DFT results

Within r2SCAN meta-GGA, CaZrMn4Si4 in P4/mmm is found to have an average volume per atom of 15 Å^3/atom. As measured, Sr3Fe2O5 (Immm) has an ordered moment of 2.76 μB (for Fe, at 1.4 K, by neutron diffraction, on a powder). Within r²SCAN+U, Sr3Fe2O5 in Immm is found to have a largest site-resolved magnetic moment of 3.37 μ_B, a μ_0M of 0.00 T and an energetic preference for ferromagnetism over the lowest-lying alternative ordering of -105 meV per magnetic atom. KMn3O6 in C2/m was studied in r²SCAN+U, where its ΔE_f equals -2.0 eV per atom. Sc2Fe3Al (11-20) in P63/mmc was studied in r2SCAN meta-GGA, where its work function Φ equals 3.8 eV. RbK2Ag3P2 in R-3m was studied in r²SCAN+rVV10, where its modulus of rigidity (G) equals 15 GPa and its elastic modulus equals 39 GPa. GaAsS3 in Cmc21 was studied in rev-vdW-DF2, where its average volume per atom equals 22 Å^3/atom. Within r2SCAN meta-GGA, NaOCN in Cm is found to have an ion-clamped dielectric constant (r²SCAN) of 2.17. Within r2SCAN meta-GGA, YAsTe in Pnma is found to have a modulus of rigidity (G) of 46 GPa and an elastic modulus of 112 GPa. LaPdBi in F-43m was studied in r²SCAN+rVV10, where its ΔE_f equals -1.1 eV per atom. Zr2Co2In (201) in P4/mbm was studied in r2SCAN meta-GGA, where its surface energy γ equals 1.8 J m⁻². Within r²SCAN+rVV10, Li2IrSn in F-43m is found to have a ρ_calc of 8.98 g cm⁻³, an energy above the lowest-energy combination of other phases of -25 meV/atom, a cohesive energy (E_coh) of 3.99 eV per atom and a DOS at the Fermi level of 0.36 per eV per atom. Fe3GaSi2 in P212121 was studied in r²SCAN+rVV10, where its largest site-resolved magnetic moment equals 1.78 μ_B, its μ_0M equals 0.74 T, its Fermi-level spin polarization magnitude equals 61 % and its energetic preference for ferromagnetism over the lowest-lying alternative ordering equals 38 meV per magnetic atom. YCuSi (10-12) in P63/mmc was studied in r2SCAN meta-GGA, where its work function Φ equals 3.2 eV. Within r2SCAN meta-GGA, NiAl5 in I4/mcm is found to have a ΔE_f of -0.2 eV per atom. Within r2SCAN meta-GGA, CrNiAs2 in P-3m1 is found to have a ρ_calc of 7.04 g cm⁻³, an energy above the lowest-energy combination of other phases of 57 meV/atom, a cohesive energy (E_coh) of 3.76 eV per atom and a DOS at the Fermi level of 0.68 per eV per atom. Sr2ScF7 in P21/c was studied in r2SCAN meta-GGA, where its ρ_calc equals 4.31 g cm⁻³, its energy above the lowest-energy combination of other phases equals -28 meV/atom and its cohesive energy (E_coh) equals 5.65 eV per atom. Within r²SCAN+U, MgHg2Se3 in Imm2 is found to have a bulk modulus B_0 of 49 GPa. Hg2ZnS3 in Cmc21 was studied in r2SCAN meta-GGA (remark: the crystal is unstable), where its energy to release solid elemental sulfur equals 0.40 eV per S atom. Within G0W0 from r²SCAN, perovskite KMgF3 in Pm-3m (gap: G0W0) is found to have a minimum vertical gap from one-shot GW before the excitonic correction of 12.75 eV. K2CoPt2S4 in C2/m (transition: Néel) was studied in HSE06 fit to orders, where its MFA antiferromagnetic ordering temperature T_N by total-energy mapping with the HSE06 hybrid functional equals 40 K, its θ_CW (HSE06, fit to magnetic configurations) equals -40 K, its spin-wave bandwidth (HSE06, total-energy mapping) equals 21 meV and its spin-wave velocity (HSE06, total-energy mapping) equals 16.9 km/s. Within r2SCAN meta-GGA, Cd2ZnS3 (110) in Cmc21 is found to have a surface energy γ of 0.4 J m⁻². CuAuSn (001) in I4/mmm was studied in DFT (PBEsol), where its surface energy γ equals 0.8 J m⁻². Within r2SCAN meta-GGA, Na4TiO4 in P-1 is found to have a ΔE_f of -2.3 eV per atom. Experimentally, Co2Te3O8 (C2/c) has a bulk modulus of 40 GPa (powder, synchrotron X-ray diffraction in neon). Within HSE06 hybrid DFT, spiroffite-type Co2Te3O8 is found to have a HSE06 Young's modulus of 65 GPa, a modulus of rigidity (G) of 25.4 GPa, a HSE06 bulk modulus of 48 GPa and a polycrystalline Poisson's ratio of 0.276.